| Crystal | Space group | Case | Method | Atomic volume [Å^3/atom] | experiment |
|---|---|---|---|---|---|
| Ba3ZnSb2O9 | P-3m1, #164 | - | r²SCAN | 13.7 | Ba3ZnSb2O9 (P63/mmc): volume 14.29 Å³/atom (diffraction) |
| As2Te3 | Pnma, #62 | no spin | r2SCAN+rVV10 | 32.4 | As2Te3 (C2/m): volume 28.47 Å³/atom (diffraction) |
| zinc blende BSb | - | - | HSEsol | 17.5 | - |
| CaMn2Nb3O9 | P3c1 | - | r²SCAN | 11.9 | - |
| Fe8Co3Au | P4/mmm | - | r²SCAN | 12.1 | - |
| rubidium indium sulfide RbInS2 | C2/c, #15 | - | r2SCAN+rVV10 | 29.4 | volume 29.33 Å³/atom (diffraction) |
| RuIrSb5Te | C2/m, #12 | - | r²SCAN | 25.4 | - |
| GeSiTe2 | R3m | - | r2SCAN+rVV10 | 26.0 | - |